Calculated properties

Task: estimate the HSE12s result for MgYIr2Ga2 (#164).
Answer: mean atomic volume 17.5 Å^3/atom

Task: estimate the SevenNet-l3i5+D3(BJ) (machine-learned potential) result for HgMg3Te4 (Amm2) (-2% uniaxial strain along [001]).
Answer: mean atomic volume 33.5 Å^3/atom

Task: estimate the GFN1-xTB (tight binding) result for CV2 (P-3m1) (+1.2% uniaxial strain along [11-20]).
Answer: mean atomic volume 10.8 Å^3/atom
In the lab, unstrained CV2 (Pbcn) shows a volume of 10.99 Å³/atom (diffraction).

Q: What does r2SCAN give for Zn4SSe3 (#8) (-1.5% equibiaxial strain in (001))?
A: The mean atomic volume is 21.6 Å^3/atom.

Task: estimate the PET-OMat-S (machine-learned potential) result for NiPdZn2As2 (P-4m2) (-0.75% uniaxial strain along [100]).
Answer: mean atomic volume 16.6 Å^3/atom

Task: estimate the LDA result for Ga4AlN2As3 (#160) (+0.5% equibiaxial strain in (0001)).
Answer: mean atomic volume 17.6 Å^3/atom

Q: What does HSEsol+SOC give for Nb2PtPd (#123)?
A: The mean atomic volume is 15.6 Å^3/atom.

Task: estimate the PET-MAD-S 1.6 (machine-learned potential) result for NbMo5 (#10).
Answer: mean atomic volume 16.1 Å^3/atom

Q: What does PET-OMat-S (machine-learned potential) give for V4CrNi (#123)?
A: The mean atomic volume is 12.7 Å^3/atom.

Task: estimate the r2SCAN+rVV10 result for ScMnFe4 (#216).
Answer: mean atomic volume 13.8 Å^3/atom

Task: estimate the LDA result for Hf3Rh (#225).
Answer: mean atomic volume 17.9 Å^3/atom

Q: What does PET-OMAD-S (machine-learned potential) give for Ca2ZnAl (#63)?
A: The mean atomic volume is 24.1 Å^3/atom.

Q: What does r2SCAN give for Sr2Ca4TeSeS4 (#5)?
A: The mean atomic volume is 26.7 Å^3/atom.

Q: What does vdW-DF3-opt2 give for Mg3HgSe4 (#65)?
A: The mean atomic volume is 21.6 Å^3/atom.

Q: What does GAM give for NaScH4 (#63)?
A: The mean atomic volume is 13.1 Å^3/atom.

Task: estimate the PET-MAD-S 1.6 (machine-learned potential) result for CsIF2 (#194).
Answer: mean atomic volume 33.2 Å^3/atom